DFT results

formula & space group & system & measured & method & mean atomic volume [Å³ per atom] \\
\hline
Ta4InSnC2 & P-6m2 & - & - & r²SCAN & 15.6 \\
cobaltic chloride (CoCl$_3$) & C2/m & - & - & rev-vdW-DF2 & 19.8 \\
ZrHf$_2$SiO$_8$ & Cmm2 & - & - & MACE-MPA-0 (machine-learned potential) & 11.6 \\
Al$_5$NbTi$_2$ & I4/mmm & - & - & PET-OMat-S (machine-learned potential) & 16.1 \\
beta-PbO & Pbcm & - & volume = 19.22 Å³/atom (diffraction) & PET-OMAD-S+D3(BJ) (machine-learned potential) & 17.7 \\
GaCd$_2$AgTe$_4$ & I$\bar{4}$2m & - & - & GGA-PBEsol & 32.0 \\
ordered Cs$_{0.5}$Na$_{0.5}$O$_4$Br$_{0.5}$Cl$_{0.5}$ & R3m & - & - & LDA & 14.7 \\
C2H6IN & Pbca & - & - & r2SCAN+D3(BJ)-ATM & 12.5 \\
B$_5$P$_2$AsSb$_2$ & Imm2 & - & - & vdW-DF & 15.5 \\
TiHfP & P$\bar{6}$2m & - & - & r²SCAN & 16.0 \\
C$_{16}$Co$_3$CrNO$_{14}$ & P2$_1$/m & P = 2 GPa & - & rVV10 & 13.6 \\
Ru$_2$Ge & P$\bar{6}$2m & - & - & HISS+SOC & 13.8 \\
Ga7AlTe3Se5 & P3m1 & at 8 GPa & - & r2SCAN+D3(BJ) & 22.7 \\
C$_{20}$H$_{10}$N$_4$S$_2$ & P$\bar{1}$ & P = 3 GPa & - & r2SCAN+rVV10 & 9.5 \\
Pt$_2$Nb$_3$Hf$_3$ & Pmm2 & - & - & HSE06 & 18.2 \\
InGa5Al2As8 & C2 & at 1.5 GPa & - & GGA-PBEsol & 22.9 \\